First-principles data

Pb3MgS2Se2 (R-3m)
functional: optB86b-vdW
calculated band gap: 0.28 eV

Sr2Cu2In (Immm)
functional: GGA-PBEsol
remark: without LO-TO splitting
highest optical phonon frequency at Γ: 140 cm⁻¹

TaAu (P4/nmm)
functional: EAM (force field)
remark: doubtful: it relaxed to a cell whose proportions differ from the given one's by over 8%
minimum optical phonon frequency ω_min at the Γ point (imaginary modes negative): 79.94 cm⁻¹

CaHfN2 (P4/nmm)
functional: PET-MAD-S 1.6 (machine-learned potential)
cell volume per atom: 15.8 Å³ per atom

Ga3AlP2As2 (R3m)
functional: RS-DDH
calculated direct band gap: 1.865 eV

Rb3BrI2 (P-3m1)
functional: N12
Θ_D (elastic): 114.1 K

rhombohedral InSe, +1.12% shear strain between [1-100] and [11-20]
functional: vdW-DF2
E_strained − E_unstrained: 0.235 meV per atom
shearing stress (τ): 0.196 GPa

In3AlP4 (R3m)
functional: GGA-PBEsol
minimum optical phonon frequency ω_min at the Γ point (imaginary modes negative): 44.58 cm⁻¹

SrMgZnAl (F-43m), at 1.5 GPa
functional: r²SCAN
DOS within ~0.2 eV of E_F: 0.304 states/eV per atom
mean carrier speed at the Fermi energy: 9.341 10⁵ m/s

Ni2In-type MnCoGe, -3% uniaxial strain along [11-20]
functional: SevenNet-0 (machine-learned potential)
minimum optical phonon frequency ω_min at the Γ point (imaginary modes negative): -89.21 cm⁻¹

NbMo2Se2Te4 (P3m1)
functional: HSE
DOS within ~0.2 eV of E_F: 0.396 states/eV per atom

Ni2AgSn2 (P3m1)
functional: r²SCAN
DOS within ~0.2 eV of E_F: 0.335 states/eV per atom
polarization-averaged intraband plasma energy: 4.936 eV
in-plane Drude plasma frequency: 5.427 eV
bare c-axis plasma frequency ω_p,c: 3.765 eV
orientation-averaged ρλ product: 14.59 10⁻¹⁶ Ω m²
basal-plane ρλ: 12.57 10⁻¹⁶ Ω m²

Hf2ZrPt3Zn3 (Amm2)
functional: rSCAN
remark: doubtful: it includes the strain energy of another functional's geometry
mixing energy relative to ZrPtZn and HfPtZn in the P-62m structure: -0.059 meV per atom

Sr2TaNbF14 (Pm)
functional: GGA-PBEsol
remark: without LO-TO splitting
highest optical phonon frequency at Γ: 647 cm⁻¹

YBiV2O8 (I-4m2)
functional: r²SCAN
ε_s: 22.4

NaLi2H3I2ClBr3 (P1)
functional: r²SCAN
electron effective mass: 0.54 m_0

CdZn3Se4 (Pm)
functional: evGW@r2SCAN
calculated direct band gap: 2.511 eV
measured: CdZn3Se4 (alloy, F-43m): band gap 2.46 eV (film, 15 K, photoluminescence)

NbMo (Cmm2)
functional: PET-OMAD-S (machine-learned potential)
minimum optical phonon frequency ω_min at the Γ point (imaginary modes negative): 61.13 cm⁻¹

CsLiCu2Br4 (I222), +1% uniaxial strain along [100], other dimensions held
functional: GGA-PBEsol
E_strained − E_unstrained: 0.189 meV per atom
uniaxial stress σ (positive in tension): 0.194 GPa

MgHg2Zn2Se5 (I-4m2)
functional: vdW-DF-cx
ΔH_f: -0.54 eV atom⁻¹

TiCuAl6 (P4/mmm)
functional: PET-OMAD-S (machine-learned potential)
compression modulus: 91 GPa

CuSiO3 (Pmma)
functional: r2SCAN-L
remark: not the ground state
magnetic moment per atom: 0.20 μB/atom

orthorhombic BeSiN2 (Pna21), -0.8% biaxial strain in the (001) plane
functional: GW (G₀W₀@r2SCAN)
calculated band gap: 6.91 eV

AgNCO (Cmcm), +0.8% biaxial strain in the (010) plane
functional: rVV10
remark: without LO-TO splitting
highest optical phonon frequency at Γ: 2088 cm⁻¹